Dy15AsO24 (R3) / DFT (r2SCAN) / bulk modulus: 138 GPa
MAX-phase Ti2GaN, (10-10)-oriented surface / DFT (r2SCAN) / surface energy: 1.76 J/m2
Hg2SnS4 (I-4) / hybrid DFT (HSE06) / computed band gap: 1.65 eV
AgSi2P3 (Cmc21) / r2SCAN+rVV10 / density: 3.69 g/cm³ / energy above competing phases: -7 meV/atom / cohesive energy: 4.06 eV/atom
CsLiCdTe2 (Cccm) / r2SCAN+rVV10 / density: 5.02 g/cm³ / cohesive energy: 2.80 eV/atom
MoB2O6 (Pbcm) / r2SCAN+U+rVV10 / computed band gap: 3.00 eV
PbV2O7 (P-31c) / DFT (r2SCAN) / density: 3.96 g/cm³ / energy above competing phases: 49 meV/atom / cohesive energy: 5.23 eV/atom
NbRhPd2 (I4/mmm) / DFT (r2SCAN) / formation energy: -0.42 eV/atom
ordered CdBeTe0.5Se1.5 (C2) / r2SCAN+rVV10 / density: 5.42 g/cm³ / energy above competing phases: 69 meV/atom / cohesive energy: 3.34 eV/atom
Zn5OS4 (I-4) / a hybrid's calculation of manganese's light (HSE06 ΔSCF on r2SCAN+U's structure, scaled to measurement) / energy of Mn²⁺'s emission: 2.53 eV
Ba11Ir4O24 (I41/a) / DFT (r2SCAN) (remark: the magnetic order is undecided) / net magnetic moment: 0.05 μB/atom
BeSi4O9 (Aem2) / a search for surface states (r2SCAN) / computed reach of empty surface states into the gap: 0.23 eV / computed reach of filled surface states into the gap: 0.78 eV / computed part of the gap that surface states fill: 1.01 eV